Calculated properties

BeSc₂S₄ in Fd3̄m
functional: r2SCAN+rVV10
theoretical band gap Eg: 0.8 eV

AgMgF5 in C2/c
functional: r2SCANh
theoretical band gap Eg: 2.8 eV

hexagonal mercury(II) oxide
functional: HSE06 hybrid DFT
theoretical band gap Eg: 2.5 eV
experimental value: HgO (Pnma): band gap 2.2 eV (at an unstated temperature)

PbSe₃ in P2₁/m
functional: r2SCAN+rVV10
theoretical band gap Eg: 0.3 eV

ScSbO4 in I-4m2
functional: HSE06 hybrid DFT
theoretical band gap Eg: 4.5 eV

tetraarsenic trisulfide in R3m, start: r²SCAN
functional: GW (G0W0 from r2SCAN)
theoretical band gap Eg: 3.1 eV

Cs2CuNbTe4 in Pca21
functional: HSE06 hybrid DFT
theoretical band gap Eg: 1.9 eV

Pt16Sn16S15 in P1
functional: HSE06 hybrid DFT
theoretical band gap Eg: 0.8 eV

ZnIn₂SnP₄ in P4̄2m
functional: HSE06 hybrid DFT
theoretical band gap Eg: 1.3 eV

YHF₂ in Fm3̄m
functional: DD-RSH-CAM with spin-orbit coupling
theoretical band gap Eg: 5.5 eV

Al₂CS in P3̄m1
functional: HSE06+D3
theoretical band gap Eg: 3.4 eV

Be₂PCl in I4̄2d
functional: r2SCAN meta-GGA
theoretical band gap Eg: 2.8 eV

Cu2Zn2Ga in P3m1
functional: r2SCAN meta-GGA
theoretical band gap Eg: 0.0 eV

Ba6WO6F6 in R-3
functional: HSE06 hybrid DFT
theoretical band gap Eg: 4.8 eV

zinc-blende Ge₀.₅Si₀.₅ in F4̄3m
functional: HSE06 hybrid DFT
theoretical band gap Eg: 1.1 eV
experimental value: Ge0.5Si0.5 (alloy, amorphous): optical gap 1.43 eV (film, hydrogenated a-Si,Ge:H, about 50 at.% Ge, magnetron sputtered, Tauc plot)

NaVWO6 in F-43m
functional: r2SCAN+U
theoretical band gap Eg: 0.6 eV

Ca₃LaTa₄C₂N₆ in R3̄m
functional: r2SCAN meta-GGA
theoretical band gap Eg: 0.0 eV

PbHgS₂ in C2/m
functional: DFT (PBEsol)
theoretical band gap Eg: 0.0 eV

K₂Cu₂(SeO₃)₃ in C2/m
functional: r2SCAN+U
theoretical band gap Eg: 1.4 eV

Bi6MoO12 in R-3
functional: HSE06 hybrid DFT
theoretical band gap Eg: 2.7 eV

SnGeO₃ in R3̄
functional: HSE06 hybrid DFT
theoretical band gap Eg: 3.7 eV

Mg₂ZnO₃ in P3̄m1
functional: r2SCAN meta-GGA
theoretical band gap Eg: 3.9 eV

Sr₂TiTa₂MoO₁₂ in P3
functional: HSE06 hybrid DFT
theoretical band gap Eg: 4.7 eV

InBi in F-43m
functional: r2SCAN+rVV10
theoretical band gap Eg: 0.0 eV

Ca₂Zr₇O₁₆ in P1̄
functional: HSE06 hybrid DFT
theoretical band gap Eg: 5.5 eV

ZrMo₆O₂₀ in C2
functional: rev-vdW-DF2
theoretical band gap Eg: 1.8 eV

TmHO in P2₁/c
functional: HSE06 hybrid DFT
remark: 4f levels left out
theoretical band gap Eg: 4.9 eV

CsCuO in I4/mmm
functional: r2SCAN+U
theoretical band gap Eg: 1.7 eV

Cu2Te in P-3m1
functional: r2SCAN+rVV10
theoretical band gap Eg: 0.0 eV
experimental value: Cu2Te (phase not stated): optical gap 1.08 eV

Lu₃Au₃Bi₂Sb₂ in I2₁3
functional: HSE06 hybrid DFT
theoretical band gap Eg: 0.8 eV

Cs2MgHg2Te4 in C2/c
functional: HSE06 hybrid DFT
theoretical band gap Eg: 2.1 eV

KCaAg8Au2 in Pmmm
functional: DFT (PBEsol)
theoretical band gap Eg: 0.0 eV